formula	symmetry	measured	theory	atomic volume [Å³/atom]
orthorhombic Sc2Te3	No. 70	volume = 29.41 Å³/atom (298 K, diffraction)	r2SCAN meta-GGA	30.4
In31MoO32	P4mm	-	r2SCAN meta-GGA	18.2
RbSrLa(PO4)2	P64	-	r2SCAN meta-GGA	15.3
orthorhombic LuNi2O5	No. 55	-	r2SCAN+U	10.1
orthorhombic Ti3O3N2	No. 71	-	HSE06 hybrid DFT	12.0
orthorhombic InTaO4	No. 65	InTaO4 (P2/c): volume = 11.98 Å³/atom (diffraction)	DFT-LDA	12.0
tetragonal NaGaTe2	No. 122	-	r2SCAN meta-GGA	33.8
monoclinic Sc11Te16	No. 10	-	r2SCAN+rVV10	29.4
NaBa4Cu3S4F4	P-42m	-	HSE06 hybrid DFT	20.0
trigonal Sc3Zr4Hg4B12	No. 164	-	r2SCAN meta-GGA	12.8
monoclinic K8Zn11GeS16	No. 5	-	r2SCAN meta-GGA	23.2
orthorhombic Ag2SnTe2S	No. 36	-	r2SCAN+rVV10	29.6